First-principles data

At the PBE+U level, Eu2Cu12Zn3Ga2 [R-3m] shows a largest single-site spin moment (m_max) of 6.710 Bohr magnetons.

According to HSE06, Sc3AlN4 [Pm] (-3% biaxial strain in the (010) plane, other dimensions held) has a calculated minimum direct band gap of 2.658 eV.

According to PBE, La2Au2GeIn [P3m1] (+2% uniaxial strain along [1-100]) has an atomic volume of 25.6 Å^3/atom.

At the rVV10 level, a 2D sheet of BiSbSeTe₂ shows a directional harmonic mean hole mass ⟨1/m_h*⟩⁻¹ of 0.329 m0.

According to HSE06@PBE, magnesium metastannate [R32] (under uniaxial strain of +2.4% in the [112̄0] direction, other dimensions fixed) has a calculated minimum direct band gap of 3.830 eV.

At the GLLB-SC level, Cu₂CdTiTe₄ [I4̄2m] (ε_[110] = +0.5%, uniaxial) shows a calculated band gap E_g of 0.87 eV.

According to PBE, GdCuSn [P63mc] (+2% uniaxial strain along [1-100]) (remark: doubtful) has a density of states N(E) averaged over approximately E_F ± 0.2 eV of 0.183 states/eV per atom and a spin polarization ratio near the Fermi energy of 16.28 %.

According to r²SCAN, niobium(IV) oxide [I4₁/amd] (under biaxial strain of -1.5% in the (001) plane) has an ε_zz (z normal to the (001) plane) of 0.517 %.

According to r²SCAN, In₂AlAs₃ [Imm2] has an atomic volume of 26.4 Å^3/atom.

At the r²SCAN level, β-chromium orthophosphate (under biaxial strain of +3% in the (001) plane) (remark: not the ground state) shows a calculated band gap E_g of 1.60 eV.

At the PBE level, TaWAl₁₀ [P312] shows a ΔE_f of -0.17 eV per atom.

Measurements on GaAs (F-43m) find a volume of 22.59 Å³/atom (diffraction). At the PBEsol level, cubic gallium monoarsenide shows an atomic volume of 22.7 Å^3/atom.